Computed values

crystal; space group; case; functional; remark; result; experiment
BaGa2ZrO6; P4/mmm; -; GGA-PBEsol; -; volume 11.2 Å³/atom; -
Na3MnP2; Ibam; -; GGA-PBE; -; formation energy -0.38 eV/atom; -
ordered Sn₀.₅Ge₀.₄Si₀.₁; Cm; +3% [010] uniaxial strain; r²SCAN; -; volume 28.7 Å³/atom; -
Ga₂NP; P3m1; -; MACE-MPA-0 (machine-learned potential); -; volume 16.1 Å³/atom; -
ordered Sc₀.₅Al₀.₅N; I4₁/amd; under 9 GPa pressure; PET-MAD-S 1.6 (machine-learned potential); -; volume 9.5 Å³/atom; -
fcc nickel; -; -; r²SCAN; -; elastic Debye temperature 515.1 K; Debye temperature = 450 K (face-centered cubic, calorimetric, low-temperature specific heat)
Co₃Pt₂Ni₃; P-4m2; (001) in-plane biaxial strain of +1.6%; rSCAN; -; volume 12.2 Å³/atom; -
GeTeO₄; Cmmm; under 15 GPa pressure; GGA-PBE; -; hole mass (harmonic mean over directions) 0.565 m_e; -
LaYAl₂O₆; Imm2; [001] axis strained by -4.5%, remaining dimensions unchanged; GGA-PBEsol; -; "mean distance to the nearest neighbour 1.942 Å; shortest distance from Al to its first shell of neighbours 1.851 Å; longest distance from Al to its first shell of neighbours 1.908 Å"; -
ordered GaTe₀.₅Se₀.₅; P4₂/mcm; -; GGA-PBE; -; formation energy -0.33 eV/atom; -
1T-titanium ditelluride; P-3m1; -; PBE+D3(BJ); -; formation energy -0.70 eV/atom; formation enthalpy = -50.9 kcal/mol
TiCoNi₂Al₂; Amm2; -; MS2; -; density of states within about 0.2 eV of the Fermi level 0.589 states/eV per atom; -
Heusler MnRh₂Ge; -; -; GGA-PBEsol; -; net magnetic moment 1.17 μB/atom; saturation moment per atom = 1.16 μB (L2_1 Heusler)
MnHfO2Br2; Pmm2; +2.4% uniaxial strain along [010]; vdW-DF-C09; -; net magnetic moment 0.00 μB/atom; -
InAuAl2P4; Pmm2; -2.4% uniaxial strain along [010]; GGA-PBEsol; -; "density of states within about 0.2 eV of the Fermi level 0.305 states/eV per atom; energy relative to the unstrained cell 1.978 meV/atom; uniaxial stress, positive in tension -1.508 GPa"; -
KMgBi; P4/nmm; -; r2SCAN0; -; calculated smallest direct gap 1.871 eV; band gap = 0.02 eV (single crystal, 5.2 K, scanning tunnelling spectroscopy)
AgAsO₂; P4mm; under 1.5 GPa pressure; PET-OMAD-S (machine-learned potential); -; volume 12.5 Å³/atom; -
Na4SnS4; P-421c; +2% uniaxial strain along [110]; PBEsol+D3(BJ); -; mean electron effective mass 0.31 m_e; -
Pt₃Ga₃BC; Amm2; -; GGA-PBE; -; volume 15.5 Å³/atom; -
ordered Sc₀.₅Ga₀.₅N; P3m1; -; HSE06; -; calculated smallest direct gap 3.539 eV; -
InAl3N4; P3m1; -; GGA-PBE; -; mean electron effective mass 0.25 m_e; -
Sc₂YN₃; Immm; -; GGA-PBEsol; -; volume 12.3 Å³/atom; -
lutetium stannate; C2/m; -; GGA-PBEsol; -; "hole mass (harmonic mean over directions) 1.966 m_e; shear modulus (Hill average) 36.71 GPa; Young's modulus (Hill average) 99.68 GPa; Poisson's ratio (Hill average) 0.357; longitudinal speed of sound in a polycrystal 4.920 km/s"; -
Sn₄C₉Si₃; P3m1; -; rVV10; -; volume 13.3 Å³/atom; -
InAlO₃; P6₃/mmc; under 1.5 GPa pressure; rSCAN; -; hole mass (harmonic mean over directions) 1.489 m_e; -
fcc copper; -; -; r²SCAN; -; volume 11.5 Å³/atom; volume = 11.81 Å³/atom (diffraction)
Fe₂CoNi; Pmm2; -; EAM (force field); -; bulk modulus 141 GPa; -
NiAg; P4/mmm; -; EAM (force field); -; volume 14.5 Å³/atom; -
TiTaCo₆; P4/mmm; -; LDA; -; "density of states within about 0.2 eV of the Fermi level 1.297 states/eV per atom; largest spin moment on one atom 0.000 μB"; -
CuPt-ordered InP₀.₅As₀.₅; -; +0.5% [0001] uniaxial strain; LDA; -; volume 26.3 Å³/atom; -
CoSi; Pmmn; -; SevenNet-0 (machine-learned potential); -; energy relative to the P213 structure 119.3 meV/atom; -
CsSnI₂Br; P4/mmm; (001) in-plane biaxial strain of +0.8%; GGA-PBE; doubtful; energy relative to the unstrained cell 0.710 meV/atom; -